Computed values

BaW₂O₆ (space group C2/m, #12) by r²SCAN -> bulk modulus B_0 104 GPa
P₂Br₄ (diphosphorus tetrabromide) (space group P1̄, #2) by r²SCAN+D4 -> volume 32 A^3/atom
BaP₃ (space group C2/m, #12) by r²SCAN+rVV10 -> bulk modulus B_0 50 GPa
ZrFe₄As₂ (space group P4₂/mnm, #136) by r²SCAN -> crystal density 7.81 g/cm^3, formation energy with respect to competing phases 71 meV per atom, atomisation energy per atom 4.65 eV per atom, electronic DOS g(E_F) 0.57 per eV per atom
rock-salt BaS (space group Fm-3m), (100) surface by r²SCAN+rVV10 -> valence band maximum below the vacuum level 4.4 eV [lab value: BaS (cubic, Fm-3m): ionisation energy = 4.9 eV (298 K, photoelectric threshold)]
Li2S (space group P63/mmc) by r²SCAN -> volume 14 A^3/atom [lab value: Li2S (Fm-3m): volume = 15.62 Å³/atom (diffraction)]
Nb₄CoSi (space group P4/mcc, #124), (111) facet, spin polarisation off by GGA-PBEsol -> surface formation energy 2.8 J/m²
VCo2Ni (space group R-3m) by PBEsol+DMFT at 600 K with a fixed double counting -> magnetic-ion share of the DMFT DOS at the gap edge where that share is smaller (0 if gapless or if a wide band sets the gap) 0.00 %
Mo₂Fe₂₁C₆ (space group Fm3̄m, #225) by r²SCAN -> shear modulus of elasticity 108 GPa, modulus of elasticity 282 GPa
Fe₁₃Pt₃ (space group Pm3̄m, #221) by r²SCAN -> crystal density 10.74 g/cm^3, formation energy with respect to competing phases 9 meV per atom, atomisation energy per atom 5.02 eV per atom, electronic DOS g(E_F) 0.46 per eV per atom
CaCo₂Si₂ (space group I4/mmm, #139) by r²SCAN -> net magnetization 0.0 μ_B/atom
tetragonal pentatantalum trisilicide by GGA-PBEsol -> net magnetization 0.0 μ_B/atom
inverse trirutile Cr2WO6 (space group P42/mnm) by HSE -> calculated E_g 2.9 eV
RbNi₂In₉ (space group P6/mmm, #191), (101̄1) facet, spin polarisation off by r²SCAN -> surface formation energy 0.6 J/m²
Tl₂Pt₂O₇ pyrochlore by r²SCAN -> crystal density 11.44 g/cm^3, formation energy with respect to competing phases -155 meV per atom, atomisation energy per atom 4.07 eV per atom
Hf₂VC₃ (space group Immm, #71) by PBEsol+DMFT at 600 K with a fixed double counting, paramagnetic -> PM-state E_gap (DMFT) 0.0 eV, mass renormalisation factor within DMFT 1.17, Sommerfeld coefficient γ per formula unit from DMFT 6.3 mJ/(mol K²), max. local √⟨m_z²⟩ (DMFT) 1.75 Bohr magnetons, largest persistent on-site moment along one axis in the paramagnetic DMFT solution 0.19 Bohr magnetons
SrSi₆N₈ (space group Imm2, #44) by r²SCAN+rVV10 -> volume 12 A^3/atom [lab value: volume = 11.64 Å³/atom (diffraction)]
Mn5C2 (space group C2/c) by r²SCAN -> crystal density 6.85 g/cm^3, formation energy with respect to competing phases 79 meV per atom, atomisation energy per atom 4.48 eV per atom, electronic DOS g(E_F) 0.37 per eV per atom [lab value: density = 7.36 g/cm³ (X-ray)]
ordered Cs₀.₅Li₀.₅Cl (space group C2/c, #15) by r²SCAN -> formation energy -2.2 eV per atom
Th₄Ni₂C₅ (space group Pmmm, #47) by the RPA on the volume (on r²SCAN's orbitals) -> V_0 (RPA) 15.86 A^3/atom
spinel LiTi₂O₄, (310) facet by r²SCAN -> surface formation energy 1.3 J/m²
AgCdInS₃ (space group Cc, #9) by r²SCAN+rVV10 -> calculated min. direct gap 1.01 eV
Ti₃Be₂Si₃ (space group Cmcm, #63) by r²SCAN -> crystal density 3.95 g/cm^3, formation energy with respect to competing phases 26 meV per atom, atomisation energy per atom 5.07 eV per atom, electronic DOS g(E_F) 0.29 per eV per atom
ScAlTe₃ (space group Cmc2₁, #36) by r²SCAN+rVV10 -> shear modulus of elasticity 16 GPa, modulus of elasticity 41 GPa
Bi₃Te₂Se (space group P3̄m1, #164), (0001) facet by r²SCAN+rVV10 -> E_vac − E_F 4.5 eV
ordered Hg₀.₅Cd₀.₅Te₀.₅Se₀.₅ (space group R3m, #160) by r²SCAN+rVV10 -> bulk modulus B_0 48 GPa
Cs2SiO2(OH)2 (space group C2/c) by the RPA on the volume (on r²SCAN's orbitals) -> V_0 (RPA) 16.52 A^3/atom
Fe₃Si₂ (space group R3̄m, #166) by r²SCAN -> crystal density 5.85 g/cm^3, formation energy with respect to competing phases 68 meV per atom, atomisation energy per atom 4.85 eV per atom, electronic DOS g(E_F) 0.35 per eV per atom
Al (aluminum) by the RPA on the bulk modulus (on r²SCAN's orbitals) -> random phase approximation (RPA) bulk modulus B 85.2 GPa [lab value: bulk modulus = 70 GPa (approximate)]
Zr₂Ir (space group I4/mcm, #140) by r²SCAN -> net magnetization 0.0 μ_B/atom
AlSiCN (space group Pmn2₁, #31) by diffusion Monte Carlo on cohesion (with LDA's fixed nodes, against r²SCAN) -> ΔE_coh (DMC − DFT) 0.02 eV per atom
Ta4AlC3 (space group P63/mmc) by OFR2 -> bulk modulus B_0 247 GPa [lab value: bulk modulus = 261 GPa (powder, anvil cell compression)]